DFT results

FePtCu (Imm2, no. 44), ferromagnetic alignment / PBEsol / DOS near EF (about ±0.4 eV) 0.631 states/eV per atom / spin polarization near EF -44.95 % / highest spin magnetic moment among all atomic sites 2.842 μB
C12H4I4O2S4 (P-1), at 4.5 GPa / r2SCAN+D3(BJ) / lattice parameter a 6.511 angstrom / b-axis lattice constant 6.909 angstrom / length of lattice vector c 9.352 angstrom / density 3.693 g/cm^3 / average nearest-neighbor distance 1.421 angstrom / minimum first-shell distance around H 1.076 angstrom [expt.: C12H4I4O2S4 (P-1): a = 7.1, b = 7.729, c = 9.751 Å (single crystal, 300 K, synchrotron single-crystal X-ray diffraction, on the paper's own axes)]